formula, symmetry, case, functional, remark, result, lab value
ordered W0.75Mo0.25O3, "P4mm, #99", -, PET-OMat-S (machine-learned potential), -, V/N 14.3 Å³/atom, -
SrCo3Ir4O12, Im-3, -, PBE+U, -, "theoretical gap between occupied and unoccupied bands at the sampled k-points (may overestimate the band gap, reported as 0 below 0.1 eV) 0.00 eV", -
ordered TaW1.5Mo0.5, "Cmm2, #35", -, RPBE, -, density of electronic states g(E) within roughly 0.2 eV on either side of the Fermi level 0.502 states/eV per atom, -
rubidium phosphide Rb2P3, "Fmmm, #69", -, r2SCAN, -, theoretical Eg (direct) 0.992 eV, -
ordered Sn0.25Si0.75, "P3m1, #156", -, GFN1-xTB (tight binding), -, Hill-averaged shear modulus GH 30.86 GPa; modulus of elasticity (Hill average) 81.26 GPa; elastic constant C11 116.1 GPa; elastic constant C12 51.57 GPa; elastic constant C13 45.40 GPa; elastic constant C33 151.3 GPa, -
titanium cobalt palladium germanide Ti3CoPd2Ge3, "Amm2, #38", -, PET-OMat-S (machine-learned potential), -, Hill-averaged shear modulus GH 62.74 GPa; modulus of elasticity (Hill average) 165.2 GPa, -
Ti-W compound TiW, "Pm-3m, #221", +1% (001) biaxial strain, PET-OMAD-S (machine-learned potential), without LO-TO splitting, maximum zone-center phonon frequency (no LO-TO splitting) 263 cm-1, -
tin rhenium sulfide SnReS4, "P-6m2, #187", -, PBE+D3(BJ), -, V/N 19.6 Å³/atom, -
YInZr2N4, Cmmm, -, PET-OMat-S (machine-learned potential), -, K0 190 GPa, -
scandium lanthanum aluminum oxide ScLa2AlO6, "R3, #146", -, r2SCAN, -, E_form -3.45 eV/atom, -
RbZrFeAs2, I-4m2, spins ferromagnetic, PBEsol, -, E_form -0.50 eV/atom, -
cubic aluminium arsenide, -, at the lattice parameters of GaAs, HSE06, -, theoretical band-gap energy 2.11 eV, unstrained AlAs (F-43m): band gap = 2.16 eV
ordered Hf0.75Zr0.25O2, "P-4m2, #115", -, PBEsol, doubtful, εs 60.2, -
hcp tantalum metal, -, -, revTPSS, -, V/N 18.2 Å³/atom, "Ta (P-421m): volume = 18.44 Å³/atom (295 K, diffraction)"
ordered NaCl0.5I0.5, "Amm2, #38", -, GW (G0W0@PBEsol), -, theoretical Eg (direct) 5.487 eV, -
Sr2TiSnO6, Fm-3m, -1% biaxial strain in the (001) plane, PBEsol, doubtful, electron effective mass 2.77 m_0, -